{"compound": "Mg5Hg3", "space_group": "Cmmm", "experiment": "Mg5Hg3 (P63/mcm): formation enthalpy -217 kJ/mol (298 K, Knudsen effusion mass spectrometry)", "method": "DFT (PBEsol)", "enthalpy of formation [eV atom⁻¹]": -0.27}
{"compound": "Bi3O4Br", "space_group": "P4/mmm", "experiment": "Bi3O4Br (Pnna): volume 19.23 Å³/atom (diffraction)", "method": "vdW-DF3-opt2", "atomic volume [Å³/atom]": 18.1}
{"compound": "Sr4TeSe3", "space_group": "Imma", "method": "HSE06 hybrid DFT", "calculated energy gap [eV]": 2.83}
{"compound": "orthorhombic Ni2Se", "space_group": "No. 63", "system": "under uniaxial strain of -2% in the [001] direction", "method": "DFT-LDA", "calculated energy gap [eV]": 0.00}
{"compound": "monoclinic Fe2Ge2Mn2N", "space_group": "No. 12", "method": "DFT (PBEsol)", "mass density [g/cc]": 8.277, "⟨d_NN⟩ [Å]": 2.043, "lattice parameter a [Å]": 11.44, "cell length b [Å]": 2.745, "c lattice constant [Å]": 5.102, "conventional unit cell angle β [deg]": 107.4}
{"compound": "monoclinic Ir3Sn4", "space_group": "No. 12", "system": "-3.6% uniaxial deformation along [100], cell otherwise fixed", "method": "DFT (PBEsol)", "D(E) averaged from about 0.2 eV below to about 0.2 eV above E_F [states/eV per atom]": 0.529, "elastic strain energy [meV atom⁻¹]": 17.69, "longitudinal stress in uniaxial tension (+) or compression (−) [GPa]": -8.315}
{"compound": "tetragonal ordered RhIn0.2Al0.8", "space_group": "No. 123", "method": "PET-OMAD-S (machine-learned potential)", "compression modulus [GPa]": 181}
{"compound": "Pd6PbSb", "space_group": "Cm", "method": "r2SCAN meta-GGA", "atomic volume [Å³/atom]": 16.6}